crystal	symmetry	method	remark	E<sub>form</sub> [eV atom⁻¹]	measured
delafossite InAgO<sub>2</sub>	-	MS2	-	-1.01	-
HgBa<sub>2</sub>S<sub>5</sub>	Pnma	vdW-DF3-opt2	-	-1.26	-
hexagonal InSc<sub>3</sub>	P6<sub>3</sub>/mmc	rVV10	-	-0.27	-
tetragonal GaAgS<sub>2</sub>	-	OFR2	-	-0.55	formation enthalpy = -302.8 kJ/mol, or -0.7846 eV/atom (298 K, EMF)
Ga<sub>2</sub>BaSi<sub>2</sub>O<sub>8</sub>	C2/c	r2SCAN0	-	-2.85	-
Ag8SnSe6	Pmn21	AM05	it relaxed far from the starting structure	-0.11	formation enthalpy = -320 kJ/mol, or -0.221 eV per atom (from the EMF of concentration cells)
calcite-type VBO<sub>3</sub>	-	vdW-DF3-opt2	-	-2.49	-
beta-AlK<sub>3</sub>F<sub>6</sub>	-	MS2	-	-3.17	AlK3F6 (I41/a): formation enthalpy = -3358.1 kJ/mol